Computed values

When CdHgSe2 (P-4m2) is calculated with LDA, the cell volume per atom is 27.6 A^3/atom.

When Mg8SnSi3 (Pm-3m) is calculated with PBE, the cell volume per atom is 22.6 A^3/atom.

Measurements on unstrained MgO (Fm-3m) find a volume of 9.33 Å³/atom (diffraction). When MgO (Fm-3m) (+2% biaxial strain in the (110) plane) is calculated with r²SCAN+rVV10, the cell volume per atom is 9.5 A^3/atom.

We ran LDA on Ag3Rh (Pm-3m) and found that its cell volume per atom is 15.3 A^3/atom.

In the lab, HfB2 (P6/mmm) shows a volume of 9.90 Å³/atom (diffraction). We ran vdW-DF-cx on AlB2-type HfB2 (P6/mmm) and found that its cell volume per atom is 9.8 A^3/atom.

We ran PBEsol on ordered In0.5Ga0.5N (No. 115) (+2% biaxial strain in the (110) plane) and found that its cell volume per atom is 13.5 A^3/atom.

Measurements on Cd (P63/mmc) at ambient pressure find a volume of 21.59 Å³/atom (diffraction). When hcp cadmium metal (No. 194) (at 3 GPa) is calculated with WC, the cell volume per atom is 19.9 A^3/atom.

We ran PET-OMAD-S (machine-learned potential) on TiMoN (No. 119) and found that its cell volume per atom is 11.7 A^3/atom.

Experiment gives BN (F-43m) a volume of 5.91 Å³/atom (diffraction). We ran revPBE+D3(BJ) on BN (P-6m2) and found that its cell volume per atom is 5.7 A^3/atom.

In experiments on MgSiO3 (R-3) at ambient pressure, the volume is 8.75 Å³/atom (diffraction). When akimotoite (MgSiO3) (R-3) (at 9 GPa) is calculated with PBEsol, the cell volume per atom is 8.5 A^3/atom.

We ran LDA on Nowotny–Juza lithium zinc arsenide and found that its cell volume per atom is 16.3 A^3/atom.

When TiWRuNi (No. 216) is calculated with rSCAN, the cell volume per atom is 13.9 A^3/atom.

When PtCu3 (No. 47) is calculated with EAM (force field) (remark: doubtful: it relaxed to a cell whose proportions differ from the given one's by over 8%), the cell volume per atom is 11.9 A^3/atom.

In the lab, ScB2 (P6/mmm) shows a volume of 10.08 Å³/atom (diffraction). When AlB2-type scandium diboride is calculated with r²SCAN+D3(BJ), the cell volume per atom is 9.9 A^3/atom.

As measured, unstrained PbSe (Fm-3m) has a volume of 28.67 Å³/atom (298 K, diffraction). When clausthalite (lead(II) selenide) (+1.2% uniaxial strain along [001]) is calculated with r2SCAN, the cell volume per atom is 29.7 A^3/atom.

As measured, unstrained InP (F-43m) has a volume of 25.27 Å³/atom (diffraction). We ran GFN1-xTB (tight binding) on zinc-blende indium(III) phosphide (-1.5% uniaxial strain along [001]) and found that its cell volume per atom is 26.6 A^3/atom.

In experiments on unstrained CaO (Fm-3m), the volume is 13.95 Å³/atom (298 K, diffraction). We ran rigid-ion Morse (force field) on lime (CaO) (+1.6% uniaxial strain along [111]) and found that its cell volume per atom is 13.7 A^3/atom.

Experimentally, Li3Sb (Fm-3m) has a volume of 17.75 Å³/atom (diffraction). We ran LDA on β-lithium antimonide and found that its cell volume per atom is 16.4 A^3/atom.

When ordered YZn0.5Hg0.5 (No. 225) is calculated with PET-OMAD-S (machine-learned potential), the cell volume per atom is 23.3 A^3/atom.

Experiment gives TaB2 (P6/mmm) a volume of 8.93 Å³/atom (diffraction). When AlB2-type TaB2 (P6/mmm) is calculated with PET-OMAD-S (machine-learned potential), the cell volume per atom is 9.0 A^3/atom.

We ran PET-OMAD-S (machine-learned potential) on sodium iron arsenide (No. 129) and found that its cell volume per atom is 17.2 A^3/atom.

We ran PET-MAD-S 1.6 (machine-learned potential) on TiNbC2 (P4/mmm) and found that its cell volume per atom is 10.8 A^3/atom.

When tin arsenide (No. 107) is calculated with PBE, the cell volume per atom is 25.6 A^3/atom.

In the lab, BAsO4 (I-4) at ambient pressure shows a volume of 11.26 Å³/atom (diffraction). We ran PBEsol on cristobalite-type boron arsenate (at 2.5 GPa) and found that its cell volume per atom is 11.0 A^3/atom.